Computed values

According to r2SCAN+rVV10, polar o-HfO₂ with 6.25% of the cations replaced by Ce ((001) thin film, in-plane biaxial strain 0%, one Hf₃₀Ce₂O₆₄ quasirandom supercell, homogeneous ferroelectric switching along the polar/spacer layer-exchange path) (remark: this method missed its lab check; real films switch at far lower fields) has a forward intrinsic coercive field (maximum-slope estimate from the switching path) of 16.7 MV/cm and an intrinsic coercive field from max. dE/dP along the path, backward switching of 16.7 MV/cm.

At the r2SCAN on r2SCAN+rVV10 geometries level, the adsorbed product of the step Hf-N-H* + Ti(NMe2)4 → Hf-N-Ti(NMe2)3* + HNMe2 (earlier: HfCl4 binds at N-H and loses Cl as HCl, then NH3 replaces the grafted group's Cl with NH2, releasing HCl (three times)) on β-Si3N4(0001) with 6.0 NH2 and 6.0 NH per nm² (coverage 0.67 per nm²) (remark: the product may have lower forms) shows an adsorbate-induced vacuum level shift relative to the adsorbate-free surface of 0.78 eV.

At the PBEsol on rescaled r2SCAN geometries level, an unsupported 3.07-nm-thick nanosheet with (111) faces, made of Al₃Sc (scandium trialuminide) in #221 (13 ML, T = 300 K, I ∥ [12̄1]) (remark: not checked against measurements) shows a width-normalized ballistic conductance at ΔEF = -0.2 eV of 17.6 G₀/nm, a width-normalized ballistic conductance at ΔEF = -0.1 eV of 15.3 G₀/nm, a width-normalized ballistic conductance at ΔEF = +0.1 eV of 14.8 G₀/nm and a width-normalized ballistic conductance at ΔEF = +0.2 eV of 15.2 G₀/nm.

At the DFT-LDA level, polar orthorhombic HfO₂ (space group Pca2_1) with 6.25% of the cations replaced by La and 6.25% by Ta ((001) layer strained biaxially by -2%, random alloy modelled by a single Hf₂₈La₂Ta₂O₆₄ SQS, no domain walls, long axis as 1 and polarization direction as 3, fluorite taken as the nonpolar reference) (remark: not checked against measurements) shows an effective piezoelectric coefficient d33,f of a clamped film along the film normal of -2.76 pm/V.

At the rev-vdW-DF2//r2SCAN+rVV10 level, RuO4 adsorbed on bare NiSi(010), in the setting Pnma, whose b is the shortest axis (1.13 nm² cell) (remark: not checked against measurements; its electronic state is in doubt; the adsorbed molecule has a nearly broken bond; the slab has a lower form) shows a molecular adsorption energy, E(surface + molecule) − E(surface) − E(molecule) of -6.73 eV.

According to HSE06 on r2SCAN geometries, an O atom (bonded to 3 Ga; 2.87 Å from the defect) (the lower in coupling of 2 such) at an O vacancy (charge 0; the missing O was bonded to 2 In and 1 Ga; nearest metals Ga at 1.6 Å, In at 1.9 Å, In at 2.4 Å, Ga at 3.0 Å and Ga at 3.4 Å) in amorphous In-Ga-O with In:Ga = 1:2 (remark: such values missed their lab check; a learned potential made the glass) has a nuclear quadrupole coupling constant C_Q of ¹⁷O of 6.44 MHz.

According to r2SCAN meta-GGA, PtLuGe in #62 (cell setting with b < a < c) has a cell parameter a of 6.862 angstrom, a lattice parameter b of 4.296 angstrom and a unit cell dimension c of 7.527 angstrom. When it is measured, a = 6.831, b = 4.292, c = 7.503 Å (single crystal, single-crystal diffraction, on the paper's own axes).

At the r2SCAN meta-GGA level, a single interstitial Ga atom in a-Ti₄₂C₁₇N₄₁ (geometry-optimized from the largest cavities, site average) (remark: not checked against measurements; a learned potential made the glass) shows an E_sol (ref. bulk Ga) of 0.82 eV.